Crystal	Symmetry	Theory	Volume [Å³ per atom]	lab value
BiAs2Te3I3	C2/m	r2SCAN+rVV10	34	-
SrSi2	Cmmm	DFT-r2SCAN	23	SrSi2 (P4332): volume = 23.26 Å³/atom (diffraction)
Li3Cr2O5	P-1	r2SCAN+U	8	-
Ca2PtRhO6	P2_1/m	DFT-r2SCAN	11	-
Lu4O5S	P-3m1	DFT-PBE	14	-
K4ZnBi2	R-3m	DFT-PBE	46	K4ZnBi2 (C2221): volume = 40.82 Å³/atom (293 K, diffraction)
BaVS3	Cmc2_1	HSE06+D3	21	volume = 21.73 Å³/atom (diffraction)
MnAlSi	I4mm	DFT-PBE	12	-
tetragonal Sr2MgWO6	-	DFT-HSE06	12	-
HgPdF6	R-3	DFT-r2SCAN	14	-
Sr(OH)F·2H2O	Pmc2_1	r2SCAN+rVV10	10	-
LaAsSe	P2_1/m	r2SCAN+rVV10	26	-
I	I4_1/amd	DFT-PBE	44	I (Cmce): volume = 42.63 Å³/atom (diffraction)
ErBr3	R-3	optB86b-vdW	33	-
NaIr2Si2	I4/mmm	DFT-r2SCAN	16	-
Ta2Si3Te	Cmcm	r2SCAN+rVV10	18	-
TlMo2F7	I4/mmm	DFT-r2SCAN	14	-
NaLiMnSe2	P3m1	r2SCAN+rVV10	21	-
YScSi3	Cmcm	DFT-r2SCAN	19	-
K3Mo2Cl9	R3	r2SCAN+U	28	K3Mo2Cl9 (P63/m): volume = 25.91 Å³/atom (diffraction)
CaIr3Si2	Imma	DFT-r2SCAN	16	-
KCdF3	Im-3	DFT-PBE	17	KCdF3 (Pnma): volume = 16.13 Å³/atom (diffraction)
CaI2	P-3m1	r2SCAN+rVV10	40	-
Ba2Sn	Pnma	DFT-r2SCAN	44	-
CaBeF4	I4_1/amd	r2SCAN+rVV10	12	-
Dy2ReOsB4	Pmc21	DFT-PBE	13	-
ZnV2O6	C222_1	r2SCAN+U	24	ZnV2O6 (C2): volume = 11.07 Å³/atom (diffraction)
SrMn3O4	Pm-3m	DFT-r2SCAN	13	-
BaMnRuAs2	P4/nmm	DFT-r2SCAN	22	-
TlCuZrS3	Cmcm	DFT-HSE06	22	-
CoSn2	I4/mcm	DFT-PBE	19	volume = 18.42 Å³/atom (diffraction)
Mn2Au	P6_222	DFT-PBE	15	Mn2Au (I4/mmm): volume = 15.76 Å³/atom (diffraction)